Simulation summary

rutile VO2 (P42/mnm), (100) surface, 4.5 Å film; GGA-PBE; workfunction: 5.29 eV [lab value: VO2 (P21/c): work function = 4.81 eV]
(112̄0) rhombohedral ordered InP₀.₅As₀.₅ surface (R3̄m), 9.8 Å thick; MS2; workfunction: 4.58 eV
TiS₂ (titanium disulphide), sheet; GGA-PBEsol; workfunction: 5.75 eV
(001) monoclinic Ni₂Fe surface (P2/m), 18.1 Å thick; r²SCAN; workfunction: 5.01 eV
(110) cubic CdAu₂Ca surface (Fm3̄m), 9.7 Å thick; r²SCAN; workfunction: 3.40 eV
monoclinic WAs₂ (tungsten diarsenide) (C2/m), (100) facet, 12.0 Å thick; GGA-PBEsol; workfunction: 4.67 eV
(001) C11b Zr₂Cu surface, 11.0 Å thick; r²SCAN; workfunction: 3.85 eV
(112̄0) rhombohedral SnHf surface (R3̄m), 9.6 Å thick; GGA-PBEsol; workfunction: 3.63 eV
(101) tetragonal In₂Au₄Rb surface (I4/mcm), 9.1 Å thick; r²SCAN+SOC; workfunction: 3.36 eV
monoclinic ZrTaS₄ (P2/m), sheet, 1 monolayer; PBE+D3(BJ); workfunction: 5.21 eV
NaBi (P4/mmm), (110) surface, 9.6 Å film; r²SCAN+D4; workfunction: 3.03 eV
monoclinic IrTe₂ (iridium ditelluride) (C2/m), (001) facet, 8.8 Å thick; GGA-PBE; workfunction: 4.46 eV [lab value: IrTe2 (P-3m1): work function = 5.3 eV (single crystal, (001) face, 298 K, photoemission secondary-electron edge)]
(010) monoclinic ordered Ta₀.₅Nb₀.₅Al₃ surface (C2/m), 9.6 Å thick; GGA-PBE; workfunction: 4.07 eV
(001) orthorhombic molybdenum hemicarbide surface, 5.2 Å thick; GGA-PBEsol; workfunction: 4.22 eV [lab value: Mo2C (phase not stated): work function = 4.74 eV]
trigonal Te (P3121), (10-11) surface, 8.4 Å film; HSE; workfunction: 5.46 eV [lab value: Te (P3121): work function = 4.8 eV (photoelectric)]
RuAl, (110) film, thickness of about 8 Å, with substitution of the outermost Al by Zr; PW91; workfunction: 4.36 eV
TiSSe, sheet; revPBE; workfunction: 5.35 eV
cubic In (indium metal) (Im3̄m), (110) facet, 13.2 Å thick; r²SCAN; workfunction: 3.86 eV [lab value: In (I4/mmm): work function = 4.1 eV]
Hf3ZrCN (Amm2), (010) surface, 3.8 Å film; GGA-PBE; workfunction: 3.14 eV
CaAlSi, (11-20) film, about 10 Å thick (on the ordered crystal's own axes), with Cd for the outermost Ca; PBE+D4; workfunction: 4.75 eV
CoNi2O3 (P-3m1), (10-10) surface, 5.0 Å film; GGA-PBEsol; workfunction: 5.76 eV
TiTaSiGe (Cm), (010) surface, 5.3 Å film; GGA-PBE; workfunction: 4.31 eV
4Hc-TaSe2 (P63mc), sheet, 4 layers; rev-vdW-DF2; workfunction: 5.60 eV [lab value: TaSe2 (P63/mmc): work function = 5.5 eV (film, 4 layers, in-situ ultraviolet photoemission)]
(110) alpha′-FeCo surface, 12.1 Å thick; r²SCAN; workfunction: 4.87 eV
(100) monoclinic ordered Hf₀.₅Ti₀.₅MoSi₂ surface (C2/m), 6.3 Å thick; GGA-PBEsol; workfunction: 4.05 eV
(010) orthorhombic ordered Hf₀.₅Ti₀.₅Si₂ surface (Amm2), 5.4 Å thick; r²SCAN; workfunction: 4.58 eV
RhTe2 (Pa-3), (001) surface, 12.9 Å film; GGA-PBEsol; workfunction: 4.54 eV
(111) L12 AgAu₃ surface (Pm3̄m), 9.4 Å thick; optB86b-vdW; workfunction: 5.17 eV
SnO₂ (tin(IV) oxide), (100) film, thickness of about 11 Å, with substitution of the outermost O by Se; GGA-PBEsol; workfunction: 5.34 eV
WTaSe₄, sheet; r²SCAN; workfunction: 5.44 eV
monoclinic SbVS₄ (P2/m), sheet, 1 monolayer; rVV10 (remark: doubtful); workfunction: 5.76 eV
Mo3InSe3 (P63/m), (10-10) surface, 15.2 Å film; GGA-PBE (remark: doubtful); workfunction: 3.87 eV